Pt2CuGa [P4/mmm] was studied in r2SCAN meta-GGA, where its formation energy equals -0.52 eV/atom.
Within optB86b-vdW, InYTe3 [P3m1, #156] is found to have a formation energy of -0.83 eV/atom.
CsSbO5H4 [P-1, #2] was studied in HSE06 hybrid DFT, where its average volume per atom equals 12.9 Å^3/atom.
Within the Bethe-Salpeter equation (on r2SCAN's bands, from G0W0's gap), GaAsO4 [C2221, #20] is found to have a theoretical first bright exciton energy (based on the G0W0 gap) of 6.40 eV.
Within r2SCAN+rVV10, SiSe2 [I-42d, #122] is found to have a formation energy of -0.50 eV/atom. When SiSe2 (Ibam) is measured, the formation enthalpy is -180 kJ/mol, or -0.61 eV/atom (298 K, thermochemical tables).
Within DFT (PBEsol), ThRhAl [P-62m] is found to have a bulk resistivity at room temperature of 39.6 μΩ·cm.
Within r2SCAN+rVV10, Tl5Y2O2 [I4/mmm, #139] is found to have an average volume per atom of 22.9 Å^3/atom.
Within r2SCAN+rVV10, BiFr3Br6 [P42/m, #84] (remark: without LO-TO splitting) is found to have a highest optical phonon frequency at Γ of 158 cm^-1.
AlHf2 [I4/mcm, #140] was studied in r2SCAN+rVV10, where its formation energy equals -0.31 eV/atom.
BeAl2C2 [P63/mmc] was studied in r2SCAN meta-GGA, where its magnetization M equals 0.00 μ_B/atom.
Within HSE06 hybrid DFT, SnI2Cl4 [Pca21, #29] is found to have a theoretical smallest valence-to-conduction band separation at the same k-point of 2.14 eV.
Within r2SCAN meta-GGA, YSbSiO6 [P312, #149] is found to have a mass density of 5.34 g cm⁻³, a formation energy ΔEcp relative to the most competing phases of 56 meV atom⁻¹ and a cohesive energy per atom of 5.86 eV/atom.
Ga2MgAs2S4 [P-3m1, #164] was studied in optB86b-vdW, where its theoretical band gap equals 0.75 eV.
Within r2SCAN meta-GGA, tetragonal double perovskite TaHoBa2O6 (remark: without LO-TO splitting) is found to have a highest optical phonon frequency at Γ of 822 cm^-1.
SbI3Br2Cl6 [P-1, #2] was studied in r2SCAN+rVV10, where its principal EFG component Vzz at Cl equals 27.01 10²¹ V/m², its asymmetry parameter of the electric field gradient at the chlorine site equals 0.03, its ν_NQR(³⁵Cl) equals 26.68 MHz and its magnitude of the quadrupole coupling constant (QCC) of ³⁵Cl equals 53.36 MHz.
ZrHfSeS5 [Pm, #6] was studied in r2SCAN+rVV10, where its minimum splitting between the top two valence bands near the VBM equals 0.34 eV.